UCd2O5 (space group C2/c) by r²SCAN → atomic volume 14.6 A^3/atom
WNiSe<sub>4</sub> (space group P2/c) by GGA-PBEsol → atomic volume 18.5 A^3/atom
tetragonal yttrium disilicide, (110) in-plane biaxial strain of +1% by r²SCAN → atomic volume 19.4 A^3/atom; vs expt.: unstrained YSi2 (P6/mmm): volume 17.53 Å³/atom (diffraction)
SnTiSe<sub>4</sub> (space group Imm2) by r2SCAN+rVV10 → atomic volume 25.1 A^3/atom